r²SCAN gives ScMoO2 [P2/c] a maximum on-site magnetic moment of 1.59 μB, a magnetic polarization J of 0.00 T, a Fermi-level spin polarization magnitude of 0.00 % and an energy of the lowest non-ferromagnetic order relative to the ferromagnetic state of -278 meV per magnetic atom.
r²SCAN gives LaMn2Au4 [I4/mmm] a maximum on-site magnetic moment of 4.20 μB, a magnetic polarization J of 0.00 T, a Fermi-level spin polarization magnitude of 0.00 % and an energy of the lowest non-ferromagnetic order relative to the ferromagnetic state of -159 meV per magnetic atom.
r²SCAN gives CuVSi [Pnma] a maximum on-site magnetic moment of 0.81 μB, a magnetic polarization J of 0.00 T, a Fermi-level spin polarization magnitude of 0.00 % and an energy of the lowest non-ferromagnetic order relative to the ferromagnetic state of -8 meV per magnetic atom.
r²SCAN predicts that MgCu4O3 [Pm] has a maximum on-site magnetic moment of 0.61 μB, a magnetic polarization J of 0.03 T, a Fermi-level spin polarization magnitude of 17 % and an energy of the lowest non-ferromagnetic order relative to the ferromagnetic state of -36.5 meV per magnetic atom.
r2SCAN+rVV10 gives MnCrAsF [P2/m] a maximum on-site magnetic moment of 4.29 μB, a magnetic polarization J of 0.06 T, a Fermi-level spin polarization magnitude of 2 % and an energy of the lowest non-ferromagnetic order relative to the ferromagnetic state of -174 meV per magnetic atom.
r²SCAN gives Pu5AgHg2 [Cmmm] a maximum on-site magnetic moment of 5.71 μB, a magnetic polarization J of 1.72 T, a Fermi-level spin polarization magnitude of 47 % and an energy of the lowest non-ferromagnetic order relative to the ferromagnetic state of 33 meV per magnetic atom.
r²SCAN gives Th2FeRuC2H2 [Pmmm] a maximum on-site magnetic moment of 2.34 μB, a magnetic polarization J of 0.00 T, a Fermi-level spin polarization magnitude of 0.00 % and an energy of the lowest non-ferromagnetic order relative to the ferromagnetic state of -352 meV per magnetic atom.
r²SCAN predicts that TcFe10NiBaO19 [P6_3mc] has a maximum on-site magnetic moment of 3.81 μB, a magnetic polarization J of 0.64 T and an energy of the lowest non-ferromagnetic order relative to the ferromagnetic state of -326 meV per magnetic atom.
r2SCAN+U gives BaFe2O4 (barium monoferrite) [Cmc2_1] a maximum on-site magnetic moment of 3.67 μB, a magnetic polarization J of 0.00 T and an energy of the lowest non-ferromagnetic order relative to the ferromagnetic state of -313 meV per magnetic atom. Experimentally, BaFe2O4 (Cmc21) has an ordered moment of 3.74 μB (gamma, stuffed tridymite, orthorhombic Cmc2_1, for Fe, 300 K, neutron powder diffraction).
r²SCAN gives MnHfCa2C2N2 [P6_3/mmc] a maximum on-site magnetic moment of 2.61 μB, a magnetic polarization J of 0.00 T, a Fermi-level spin polarization magnitude of 0.00 % and an energy of the lowest non-ferromagnetic order relative to the ferromagnetic state of -125 meV per magnetic atom.
HSE06 predicts that VCaO3 [P4mm] has a maximum on-site magnetic moment of 0.70 μB and a magnetic polarization J of 0.00 T.
r²SCAN gives Ir2YBa4LiO12 [R-3m] a maximum on-site magnetic moment of 1.11 μB, a magnetic polarization J of 0.00 T and an energy of the lowest non-ferromagnetic order relative to the ferromagnetic state of -58 meV per magnetic atom.
r2SCAN+U predicts that NiSr3O5 [Pnnm] (remark: the magnetic order is undecided) has a maximum on-site magnetic moment of 0.61 μB, a magnetic polarization J of 0.00 T, a Fermi-level spin polarization magnitude of 0.00 % and an energy of the lowest non-ferromagnetic order relative to the ferromagnetic state of 0.0 meV per magnetic atom.
r²SCAN gives LiMn2 [I4/mmm] a maximum on-site magnetic moment of 3.98 μB, a magnetic polarization J of 0.00 T, a Fermi-level spin polarization magnitude of 0.00 % and an energy of the lowest non-ferromagnetic order relative to the ferromagnetic state of -289 meV per magnetic atom.
r²SCAN predicts that Ga3ZnCo3 [Ia-3d] has a maximum on-site magnetic moment of 0.76 μB, a magnetic polarization J of 0.26 T, a Fermi-level spin polarization magnitude of 51 % and an energy of the lowest non-ferromagnetic order relative to the ferromagnetic state of 7 meV per magnetic atom.
r²SCAN predicts that AgMn3 [Cmcm] has a maximum on-site magnetic moment of 4.13 μB, a magnetic polarization J of 0.71 T, a Fermi-level spin polarization magnitude of 2 % and an energy of the lowest non-ferromagnetic order relative to the ferromagnetic state of -101 meV per magnetic atom.
r²SCAN predicts that AlNiMn [I4mm] has a maximum on-site magnetic moment of 3.64 μB, a magnetic polarization J of 0.00 T, a Fermi-level spin polarization magnitude of 0.00 % and an energy of the lowest non-ferromagnetic order relative to the ferromagnetic state of -8 meV per magnetic atom.
r2SCAN+U+rVV10 gives FeCoHoCl7 [P-1] (remark: 4f moments left out; the magnetic order is undecided) a maximum on-site magnetic moment of 3.60 μB, a magnetic polarization J of 0.31 T and an energy of the lowest non-ferromagnetic order relative to the ferromagnetic state of 0.0 meV per magnetic atom.
r²SCAN predicts that V3O4 [Fdd2] has a maximum on-site magnetic moment of 1.58 μB and a Fermi-level spin polarization magnitude of 0.00 %.
r2SCAN+U+rVV10 predicts that NiPd2O5 [P-3] (remark: the magnetic order is undecided) has a maximum on-site magnetic moment of 1.65 μB, a magnetic polarization J of 0.09 T and an energy of the lowest non-ferromagnetic order relative to the ferromagnetic state of -4 meV per magnetic atom.
r²SCAN predicts that AlIrMn2 [Pmn2_1] has a maximum on-site magnetic moment of 3.66 μB, a magnetic polarization J of 0.06 T, a Fermi-level spin polarization magnitude of 24 % and an energy of the lowest non-ferromagnetic order relative to the ferromagnetic state of -117 meV per magnetic atom.
r2SCAN+U predicts that Mn2CoO5 [P2_1] has a maximum on-site magnetic moment of 2.61 μB, a magnetic polarization J of 0.42 T and an energy of the lowest non-ferromagnetic order relative to the ferromagnetic state of -35 meV per magnetic atom.
r2SCAN+U predicts that MgVO2 [C2/m] has a maximum on-site magnetic moment of 2.15 μB, a magnetic polarization J of 0.00 T and an energy of the lowest non-ferromagnetic order relative to the ferromagnetic state of -387 meV per magnetic atom.
r²SCAN gives Cu2Eu3Se4 [P3] (remark: the magnetic order is undecided) a maximum on-site magnetic moment of 6.81 μB, a magnetic polarization J of 1.06 T, a Fermi-level spin polarization magnitude of 86 % and an energy of the lowest non-ferromagnetic order relative to the ferromagnetic state of 0.0 meV per magnetic atom.